First-principles data

Compound; Symmetry; Functional; Result; expt.
scheelite-type KOsO4; -; r²SCAN+rVV10; computed band gap 0.47 eV; -
ScTa3Rh4; P4/mmm, tetragonal; GGA-PBE; magnetic moment 0.00 μB per atom; -
Eu3Ta2O3N4; I4/mmm, tetragonal; GGA-PBE; "shear modulus 84 GPa; Young's modulus 215 GPa"; -
CaMn2O4; Fddd, orthorhombic; r²SCAN; volume 11.7 Å³ per atom; CaMn2O4 (Pbcm): volume = 10.84 Å³/atom (280 K, diffraction)
beta-AgGaO2; -; GGA-PBE; "density 6.12 g/cm³; energy above competing phases 79 meV/atom; cohesive energy 3.99 eV/atom"; -
double perovskite Cs2NaScCl6; -; r²SCAN+rVV10; magnetic moment 0.00 μB per atom; -
FeCN2; P63/mmc; GGA-PBE; magnetic moment 0.00 μB per atom; -
NaAl4As3Te2; I-4m2, tetragonal; HSEsol; "computed least direct gap 1.78 eV; density 3.82 g/cm³"; -